[TM] cubic Ag1 Zn2 Zr1 [Fm-3m], (1 1 0) facet, 11.3 Å thick film: theoretical band gap = 0.00 eV
[PBEsol] triclinic In3 La2 S2 Se4 Y1 [P-1]: theoretical band gap = 0.90 eV
[r2SCAN] orthorhombic Au1 Ba1 Mg2 [Cmcm], (0 0 1) facet, 12.6 Å thick film: theoretical band gap = 0.00 eV
[PBEsol] orthorhombic Ge4 Sc1 Ti1 [Amm2], (0 1 0) facet, 5.6 Å thick film: theoretical band gap = 0.00 eV
[HSE06] cubic Al1 Ir2 Zn1 [Fm-3m], (1 1 0) facet, 6.3 Å thick film: theoretical band gap = 0.00 eV
[HSE06] monoclinic ordered La4PtSeTe1.5S0.5 [C2/m]: theoretical band gap = 0.00 eV
[PBEsol] tetragonal Mg1 Sc1 Y2 [P4mm], (1 1 0) facet, 9.9 Å thick film: theoretical band gap = 0.00 eV
[HSEsol] tetragonal ordered Cd0.25Zn0.75O [I-42m], (1 0 0) facet, 7.0 Å thick film: theoretical band gap = 1.28 eV; vs measured: Cd0.25Zn0.75O (alloy, P63mc): band gap = 2.46 eV (film, near-band-edge luminescence)
[HSE12s] β-CsBiS2 [P21/c], (001) surface, 3.6 Å film: theoretical band gap = 2.86 eV; vs measured: bulk CsBiS2 (β, CsSbS2 type, P21/c): band gap = 1.43 eV
[HISS+SOC] tetragonal La2 Ni2 O5 [P42/m], (1 1 0) facet, 9.3 Å thick film: theoretical band gap = 2.78 eV
[HISS+SOC] monoclinic Ba2 Li3 N4 Nb1 [C2/c], (0 0 1) facet, 19.1 Å thick film: theoretical band gap = 2.69 eV
[r2SCAN] tetragonal Ag4 Au1 [I4/m]: theoretical band gap = 0.00 eV
[HSEsol+SOC] orthorhombic Ge1 Zr1 [Cmcm], (0 1 0) facet, 5.0 Å thick film: theoretical band gap = 0.00 eV; vs measured: bulk Ge1 Zr1 (Pnma): band gap = 0 eV (metallic, no gap)
[HSE06] Cu2 Sn3, (0001)-oriented film, thickness: approx. 13 Å: theoretical band gap = 0.00 eV
[HSE06] monoclinic C1 Ge3 Si1 [Cm], (0 1 0) facet, 3.7 Å thick film: theoretical band gap = 1.12 eV
[LDA] monoclinic Nb2 S8 Sn1 Ti1 [Cm], isolated sheet, 1 layer thick: theoretical band gap = 0.00 eV
[HSE06] orthorhombic C1 Lu2 S3 Sc2 [Cmmm]: theoretical band gap = 0.00 eV
[BLYP] tetragonal Ir1 Rh1 W2 [I4/mmm], (1 0 0) facet, 3.9 Å thick film: theoretical band gap = 0.00 eV
[PBEsol] CsMnInCl6 [P312], (11-20) surface, 13.1 Å film: theoretical band gap = 1.64 eV
[r2SCAN] Ti5Mo [Cmmm]: theoretical band gap = 0.00 eV
[r2SCAN] hexagonal Ga1 Ge1 Mg4 Pt2 [P-6m2], (11-20) facet, 4.4 Å thick film: theoretical band gap = 0.00 eV
[r2SCAN+D3(BJ)] rhombohedral F2 O2 U1 [R-3m], isolated sheet, 1 layer thick: theoretical band gap = 2.81 eV
[HSEsol] cubic Ca2 Rh1 [Fm-3m], (1 1 1) facet, 3.9 Å thick film: theoretical band gap = 0.00 eV
[GW (G₀W₀@r2SCAN)] wolframite-type ScTaO4: theoretical band gap = 6.03 eV
[HSE06] hexagonal As1 B1 Nb2 [P63/mmc], (11-20) facet, 6.7 Å thick film: theoretical band gap = 0.00 eV
[HSE06] tetragonal Al3 Sc5 [I4/mmm]: theoretical band gap = 0.00 eV
[PBEsol] WN [I41md]: theoretical band gap = 0.00 eV
[r2SCAN+D3(BJ)] orthorhombic Cu1 In1 S2 [Pna21], (0 1 0) facet, 11.6 Å thick film: theoretical band gap = 0.88 eV; vs measured: bulk Cu1 In1 S2 (chalcopyrite, I-42d): band gap = 1.53 eV (single crystal, 300 K, spectroscopic ellipsometry)
[HSE12s] orthorhombic ordered TiI2.5Br0.5 [Amm2]: theoretical band gap = 1.55 eV
[HSE06] YAgSi [Pnma], (100) surface, 14.1 Å film: theoretical band gap = 0.00 eV
[r2SCAN] monoclinic Mo8 Ti1 [C2/m], (1 0 0) facet, 6.0 Å thick film: theoretical band gap = 0.00 eV
[PBEsol] triclinic Hg4 Mg2 S5 Se1 [P1]: theoretical band gap = 0.34 eV